crystal & space group & system & experiment & method & remark & result \\
\hline
Cd2CuO8P2 & P-1, No. 2 & - & - & r2SCAN+U & - & calculated VBM–CBM gap 2.43 eV \\
AgAs2LaZn & P3m1, No. 156 & - & - & r2SCAN+rVV10 & - & shear modulus G 14 GPa; Young's modulus E 39 GPa \\
BaMnTeO6 & P312 & - & - & Slack's formula on r2SCAN's elastic constants & - & κL (Slack, 300 K) 5.31 W/mK \\
GaZr3N4 & Pm-3m & - & - & r²SCAN & - & shear modulus G 121 GPa; Young's modulus E 311 GPa \\
As3CuGe2 & Cc, No. 9 & - & - & r²SCAN & - & principal component of the electric field gradient at the arsenic nucleus -23.77 10²¹ V/m²; ηQ(As) 0.51; ν_NQR(⁷⁵As) 93.2 MHz; ⁷⁵As quadrupole coupling constant 178.7 MHz \\
NiTeO4 & P2/c & - & - & r²SCAN & - & volume 10.8 Å3/atom \\
MoO2Zn & C2/m, No. 12 & carriers: both & - & HSE06 with spin-orbit coupling where it matters, at 300 K & without spin-orbit coupling & density of states effective mass for electrons mde with the HSE06 hybrid functional 0.42 m_e; HSE06 hole DOS mass 4.08 m_e \\
AgInTe3Zn & I-42d, No. 122 & - & - & r2SCAN+rVV10 & - & B0 47 GPa \\
L12 TiZn3 & - & - & - & r²SCAN & - & avg. imaginary dielectric constant from band-to-band transitions (800–2500 nm) 42.2; average 700–1350 nm optical absorption per particle volume for a small spherical nanoparticle in water 6.1 μm² per μm³; average 400–700 nm optical absorption per particle volume for a small spherical nanoparticle in water 18.4 μm² per μm³ \\
Hf2N2S & Immm, No. 71 & - & - & AMSET without the carriers' screening of phonons (r2SCAN's bands fitted to HSE06's, with spin-orbit coupling) & - & relative contribution of polar optical phonons to hole scattering in the pure crystal at 600 K 99 %; p-type power factor anisotropy at 600 K (AMSET, best-axis peak over worst-axis value at the same doping) 155.0; maximum p-type power factor along the best axis at 600 K from AMSET 8.8 μW/(cm K²); p-type conductivity at p = 10¹⁹ cm⁻³ and 600 K (AMSET) 26 S/cm; AMSET-calculated mobility at 600 K for a hole concentration of 10¹⁹ cm⁻³ 17 cm²/(V s) \\
AgCdGaTe3 & I-42d, No. 122 & - & - & r²SCAN & - & net magnetic moment μ 0.00 μ_B/atom \\
Sr2MgWO6 & I4/m & - & highest zone-centre phonon 857 cm⁻¹ (powder, Raman) & HSE06 & without LO-TO splitting & ω_max(Γ) 870 1/cm \\
NaGeSbTe3 & P3m1 & - & Ge0.5Na0.5Sb0.5Te1.5 (alloy, cubic, Fm-3m): density 5.64 g/cm³ (calculated from lattice parameters; quenched, metastable) & r²SCAN & - & ρ_calc 5.49 g/cm3; energy above the lowest-energy combination of other phases 34 meV/atom; cohesive energy (E_coh) 2.74 eV atom⁻¹ \\
BNOSr & P21/c, No. 14 & (10-2) surface plane & - & r²SCAN & - & E_surf 0.79 J/m² \\
As4BeCdSi2 & I-4, No. 82 & - & - & strained cells' stresses (r2SCAN) & - & longitudinal elastic modulus (AMSET input) 137 GPa \\
ZnInGaO4 & R3m & - & - & AMSET without the carriers' screening of phonons (r2SCAN's bands fitted to HSE06's, with spin-orbit coupling) & - & AMSET electron drift mobility at T = 600 K 47 cm²/(V s); AMSET-calculated power factor (PF) at 600 K, maximised over electron concentration 2.2 μW/(cm K²); AMSET-predicted Seebeck coefficient α at 600 K for 10¹⁹ cm⁻³ electron doping -188 μV/K; peak n-type ZT at 600 K with an assumed lattice thermal conductivity 0.11; AMSET electron mobility along the second-best axis at 600 K 48 cm²/(V s); intrinsic electron–polar-phonon scattering rate at 600 K 139.3 per ps \\
FeB-type SiTi & Pnma, No. 62 & - & - & r2SCAN, for the best-conducting or the mean polarisation & above a zero of ε1 at 0.28 eV that is too damped to count & ħω_p of the lowest plasmon (most conductive polarisation or polarisation average) 18.93 eV \\
CsCu5Se3 & Pmma & - & - & r²SCAN & - & B0 34 GPa \\
HfO9V3 & Cc, No. 9 & - & - & r2SCAN+U & the magnetic order is undecided & net magnetic moment μ 0.08 μ_B/atom \\
MnNi2 & I41/amd, No. 141 & - & - & r²SCAN & the magnetic order is undecided & net magnetic moment μ 1.63 μ_B/atom \\
CaNiPd3O8 & R-3m & gap: own & - & Meep, on r2SCAN & - & mask ΔBF between two pitches 13.3 nm; contrast of the reticle's dense line/space pattern 95.1 % \\
As3Ge2Mg2P & C2, No. 5 & - & - & r²SCAN & - & formation energy per atom -0.37 eV atom⁻¹ \\
BFe5Ge2 & I4/mcm, No. 140 & - & - & r²SCAN & - & B0 137 GPa \\
HfNTa2 & P4/nmm, No. 129 & - & - & r2SCAN, for the best-conducting or the mean polarisation & above a zero of ε1 at 2.31 eV that is too damped to count & ħω_p of the lowest plasmon (most conductive polarisation or polarisation average) 20.83 eV \\